Computed values

[r2SCAN] LaAlO3 [Pm-3m], constrained to the LaGaO3 lattice: median energy of the optical transitions = 8.820 eV
[BEEF-vdW] stannite Cu2CdSnSe4, -3% axial strain in the [100] direction: energy relative to the unstrained cell = 2.235 meV/atom, uniaxial stress, positive in tension = -0.880 GPa
[TM] NaMgAsO4 [I-4]: energy of formation = -1.95 eV per atom
[r²SCAN-L] Ti5In3 [Cmmm] (remark: doubtful: it includes the strain energy of another functional's geometry): energy of formation = -0.11 eV per atom
[PET-MAD-S 1.6 (machine-learned potential)] HfZrSiP [P-6m2]: volume = 19.0 Å³ per atom
[PET-OMat-S (machine-learned potential)] RbMnS2 [I-4m2] (remark: not the ground state; without LO-TO splitting): top optical phonon = 292 cm⁻¹
[SevenNet-0 (machine-learned potential)] ZrP12 [Fm-3m]: energy of formation = 0.63 eV per atom
[PBEsol] BaCaHf2O6 [P4/mmm]: volume = 13.8 Å³ per atom
[r2SCAN] Li3NpS4 [C2/c] (remark: doubtful: it includes the strain energy of another functional's geometry): energy relative to the Fmmm order = -19.94 meV/atom
[PET-OMat-S (machine-learned potential)] Ag7Pb [Fm-3m]: bulk modulus = 72 GPa
[LDA] BiSbSe2Te [P3m1]: energy of formation = -0.26 eV per atom
[r2SCAN] VPbO2 [R-3m], spins parallel: net moment = 0.44 μB per atom
[PBEsol] Ta2Co9Ni [P4/mmm]: density of states within about 0.4 eV of the Fermi level = 1.119 states/eV per atom, spin polarisation near the Fermi level = -38.59 %, shear modulus (Hill average) = 116.9 GPa, Young's modulus (Hill average) = 302.9 GPa, elastic constant C11 = 354.2 GPa, elastic constant C12 = 199.6 GPa
[r2SCAN] hexagonal CdTe (remark: without LO-TO splitting): top optical phonon = 143 cm⁻¹ [measured: CdTe (F-43m): highest zone-centre phonon 141 cm⁻¹ (Raman scattering)]
[SevenNet-l3i5 (machine-learned potential)] KLaRu2O6 [P4/mmm]: elastic constant C44 = 51.76 GPa, Poisson's ratio (Hill average) = 0.343, longitudinal speed of sound in a polycrystal = 6.272 km/s, transverse speed of sound in a polycrystal = 3.063 km/s, elastic Debye temperature = 439.6 K
[rev-vdW-DF2] HfZr3S3Se5 [Cm]: volume = 24.2 Å³ per atom